First-principles data

Task: estimate the HSEsol result for CsYCdSe3 in Cmcm.
Answer: unit-cell parameter a 4.227 Å, b-axis lattice constant 15.889 Å and lattice parameter c 11.013 Å
Measurements on CsYCdSe3 (Cmcm) find a = 4.239, b = 15.819, c = 11.064 Å (153 K, diffraction, on the paper's own axes).

Q: What does DFT-HSE06 give for cadmium silicon diphosphide in I4̄2d?
A: The unit-cell parameter a is 5.688 Å and the lattice parameter c is 10.486 Å.
In the lab, it shows a = 5.678, c = 10.431 Å (chalcopyrite, 298 K).

Task: estimate the PBE+D3 result for thallium bismuth disulfide in R3̄m.
Answer: unit-cell parameter a 4.098 Å and lattice parameter c 22.002 Å
Experiment gives TlBiS2 (R-3m) a = 4.104, c = 21.872 Å (295 K, diffraction).

Task: estimate the HSE06+D3 result for Ta₅Ge₃ in I4/mcm.
Answer: unit-cell parameter a 6.535 Å and lattice parameter c 11.854 Å
In the lab, it shows a = 6.6, c = 12.01 Å (α, tetragonal).